First-principles data

compound & symmetry & case & measured & functional & remark & result \\
\hline
Ni4PdCo & No. 65 & - & - & HISS & doubtful: the cell isn't fully relaxed & average volume per atom 13 Å3/atom \\
RuSn2 & I4/mcm & -0.8% biaxial strain in the (100) plane & - & PET-OMat-S (machine-learned potential) & - & lowest q = 0 optical phonon frequency ν_opt (minus sign if imaginary) 74.24 cm-1 \\
NbHf3C2N2 & No. 65 & - & - & LAK & doubtful: it includes the strain energy of another functional's geometry & ΔEf -1.3 eV per atom \\
Cr2Ta & No. 227 & - & - & PET-OMat-S (machine-learned potential) & - & lowest q = 0 optical phonon frequency ν_opt (minus sign if imaginary) 152.4 cm-1 \\
ZnAgSc2 & No. 123 & - & - & SCAN & - & N(E) within ~0.2 eV of EF 0.597 states/eV per atom; average Fermi velocity 3.932 10⁵ m/s \\
CsRbLi3Br5 & Cm & - & - & PET-OMat-S+D3(BJ) (machine-learned potential) & without LO-TO splitting & top zone-centre optical mode 354 cm-1 \\
CrCu2S4 & No. 111 & - & - & r2SCAN+rVV10 & - & a-axis length 5.207 Å; unit cell dimension c 5.123 Å; density 3.673 g cm⁻³; nearest-neighbor distance averaged over all atoms 2.160 Å; average distance from Cu to its 4 nearest neighbors 2.248 Å \\
CrN & No. 187 & - & CrN (Fm-3m): Poisson's ratio = 0.22 (film) & r²SCAN & - & C13 184.1 GPa; C33 1007 GPa; C44 190.1 GPa; ν (Hill average) 0.239; longitudinal sound speed in the polycrystalline material 10.28 km s⁻¹; transverse sound velocity vt of the polycrystalline aggregate 6.020 km s⁻¹ \\
AlGa4In2P7 & No. 44 & - & - & PBEsol & - & GH 44.11 GPa; Young's modulus E in the Hill approximation 111.6 GPa; ν (Hill average) 0.265; theoretical Vickers hardness (Hv, empirical model) 6.660 GPa; longitudinal sound speed in the polycrystalline material 5.779 km s⁻¹ \\
NiIr2Co2 & No. 8 & - & - & PBEsol+SOC & - & N(E) within ~0.4 eV of EF 1.458 states/eV per atom; largest atomic spin magnetic moment 1.290 μB; maximum on-site orbital magnetic moment (absolute value) 0.085 μB \\
W2InCuO8 & No. 15 & - & volume = 11.68 Å³/atom (diffraction) & PBEsol & - & average volume per atom 11 Å3/atom \\
Ir3Ti2Sr & No. 123 & - & - & HISS & - & lowest q = 0 optical phonon frequency ν_opt (minus sign if imaginary) 67.49 cm-1 \\